First-principles data

compound & space group & system & method & calculated VBM–CBM gap [eV] & experiment \\
\hline
BaPt4Cd & F-43m & +2% biaxial strain in the (001) plane & GGA-PBEsol & 0.0 & - \\
CuPt-ordered Ga₀.₅Al₀.₅As & - & - & PBEsol+D3(BJ) & 0.9 & - \\
ScSb2S4Br & C2/m & - & HSE06 & 1.9 & - \\
AgGaSnSe₄ & #82 & - & HISS & 2.2 & AgGaSnSe4 (tetragonal): band gap = 1.7 eV \\
L12 Ni3Sn & Pm-3m & +1.6% uniaxial strain along [001], other dimensions held & SCAN+rVV10 & 0.0 & unstrained Ni3Sn (P63/mmc): band gap = 0 eV (metallic, no gap) \\
CaAgP & #194 & - & HSE06 & 0.8 & - \\
ZnAsS3 & C2/m & on the lattice of ZnPS3 & sX-LDA & 2.3 & - \\
ordered Sn₀.₅Ge₀.₅O₂ & #13 & - & HSE06 & 3.5 & - \\
ordered MoS₀.₅Se₀.₅Te & #160 & - & revPBE0 & 1.7 & - \\
Na₂TeI₆ & #162 & with the lattice vectors of Ag₂TeI₆ & r²SCAN+rVV10 & 1.9 & - \\
Y₃Au₂ & #65 & with the lattice vectors of Y₃Cu₂ & GGA-PBEsol & 0.0 & - \\
SrPb3S4 & Cmmm & - & RS-DDH & 1.2 & - \\
chalcopyrite In₀.₅Ga₀.₅Sb & - & - & PBE0 & 1.0 & In0.5Ga0.5Sb (alloy, F-43m): band gap = 0.34 eV \\
KYSe₂ & #160 & - & HSE06 & 2.9 & - \\
SrPt₃Cu₂ & #191 & - & HSE12s+SOC & 0.0 & - \\
NaTaO₂ & #194 & - & LDA (VWN) & 1.4 & - \\
InCdGaF₆ & #149 & (0001)-plane biaxial strain: +1.2% & evGW0@r²SCAN & 5.7 & - \\
Cs2Pd3Se4 & Fmmm & - & r²SCAN50 & 4.2 & - \\
ordered Mg₀.₄Hg₀.₆S₀.₈Se₀.₂ & #160 & - & TASK & 1.0 & - \\
Ba2SrPbPt2O6 & Cm & - & HSE06 & 1.9 & - \\
CoNi₃Mn₂ & #10 & with the lattice vectors of CoNi₃Al₂ & HSE06 & 0.0 & - \\
silver tetrachloroaurate & #15 & +2% (001) biaxial strain, out-of-plane dimension fixed & HSE06+D3(BJ) & 2.1 & - \\
LaY₃Pd₄O₁₀ & #6 & (001)-plane biaxial strain: -1.2% & optB88-vdW & 1.3 & - \\
InAlS₃ & #161 & -4.5% strain applied along the [0001] axis & HSE06 & 2.7 & - \\
PtCuZn₄ & #12 & - & HSE06 & 0.0 & - \\
ordered Rb₀.₅Cs₀.₅ScTe₂ & #187 & - & GW (G₀W₀@PBEsol) & 2.0 & - \\
Mg₃Zr₂ & #166 & (0001)-plane biaxial strain: +2% & HSE06 & 0.0 & - \\
ordered ZnS₀.₄Se₀.₂Te₀.₄ & #8 & (001)-plane biaxial strain: -2% & GW (G₀W₀@r²SCAN) & 2.2 & - \\
TiMoSSe₃ & #156 & (0001)-plane biaxial strain: +0.8% & LDA & 0.0 & - \\
TiNb₂Mo₃ & #38 & - & r²SCAN & 0.0 & - \\
Y₃Se₂SF₃ & #155 & - & LDA & 1.3 & - \\
ordered SrAgP₀.₅As₀.₅ & #187 & at 4 GPa & HSE06 & 0.8 & - \\